DFT results

| Formula | Symmetry | Method | Result | lab value |
|---|---|---|---|---|
| Cu2GaCrO4 | No. 164 | HSE06 | calculated energy gap 2.85 eV | CuGa0.5Cr0.5O2 (alloy, rhombohedral delafossite, R-3m): band gap = 2.79 eV (film, 300 K, UV-Vis transmittance) |
| Sc7Cl10 | C2/m | r²SCAN | stiffness coefficient c46 -1.9 GPa | - |
| BaSr4Zn | P4/mmm | r²SCAN | spontaneous magnetization 0.004 T; P(EF) -14 % | - |
| RbTlBeBr4 | P21/m | r2SCAN+rVV10 | rubidium 4p occupation number per atom 6.0; centre of gravity of the occupied Rb 4p states with respect to the top of the valence band -9.01 eV; thallium 6s occupation number per atom 2.0; centre of gravity of the occupied Tl 6s states with respect to the top of the valence band -3.07 eV; thallium 6p occupation number per atom 0.7; bromine 4p occupation number per atom 5.4 | - |
| KAc2PaSe6 | R3 | r2SCAN+rVV10 | Vzz(K) 1.08 ×10²¹ V/m²; asymmetry parameter η of the K EFG tensor 0.00; magnitude of the K quadrupole coupling constant 1.58 MHz; maximum potassium nuclear quadrupole resonance (NQR) frequency 0.791 MHz; Vzz(Pa) -4.12 ×10²¹ V/m²; asymmetry parameter η of the Pa EFG tensor 0.00 | - |
| RbAgRuF6 | No. 149 | r²SCAN | m* of holes parallel to the (001) plane 15 mₑ; hole mass parallel to the c-axis 42 mₑ | - |
| Y2NiIr4Si3 | No. 115 | r²SCAN | density of states at the Fermi level 0.47 per eV per atom | - |
| Hf4Bi2AsP | No. 164 | r²SCAN | magnitude of the As quadrupole coupling constant 4.90 MHz; maximum arsenic nuclear quadrupole resonance (NQR) frequency 2.45 MHz; Vzz(P) -0.10 ×10²¹ V/m²; asymmetry parameter η of the P EFG tensor 0.00 | - |
| Ca2FeNi3P4 | No. 115 | r2SCAN with spin–orbit coupling | MAE per unit volume -0.69 MJ/m³; magnetocrystalline anisotropy (MCA) -0.63 meV per magnetic atom | - |
| Nb2VSe6 | No. 2 | r2SCAN+rVV10 | bare plasma frequency ωpl 0.80 eV; root mean square (RMS) electron velocity on the Fermi surface 1.55 ×10⁵ m/s; product of resistivity and mean free path 147 ×10⁻¹⁶ Ω m²; smallest principal plasma frequency 0.31 eV; largest intraband plasma frequency 1.23 eV; product of resistivity and electron mean free path along the most favourable axis 70.3 ×10⁻¹⁶ Ω m² | - |
| Pt2CuGe | No. 63 | r²SCAN | bare plasma frequency ωpl 6.21 eV; root mean square (RMS) electron velocity on the Fermi surface 8.46 ×10⁵ m/s; product of resistivity and mean free path 11.3 ×10⁻¹⁶ Ω m²; smallest principal plasma frequency 5.35 eV; largest intraband plasma frequency 6.67 eV; product of resistivity and electron mean free path along the most favourable axis 9.67 ×10⁻¹⁶ Ω m² | - |
| MnZrSe4 | P2/m | r2SCAN+rVV10 | mean Bader basin volume V_Bader of Mn 10.6 Å^3; mean Bader basin volume V_Bader of Zr 13.1 Å^3; mean Bader basin volume V_Bader of Se 29.1 Å^3 | - |
| Zr3NiRhCuAl3 | P-6 | r²SCAN | compression modulus 145 GPa | - |
| BaAuGa11 | No. 12 | r²SCAN | D(EF) with spin-orbit interaction 0.34 per eV per atom | - |
| PdSnF6 | No. 163 | r²SCAN | fluorine 2p occupation number per atom 5.6; centre of gravity of the occupied F 2p states with respect to the top of the valence band -3.37 eV | - |
| Cu4Au3Ge | No. 123 | r²SCAN | atomic volume 14.4 A^3/atom | - |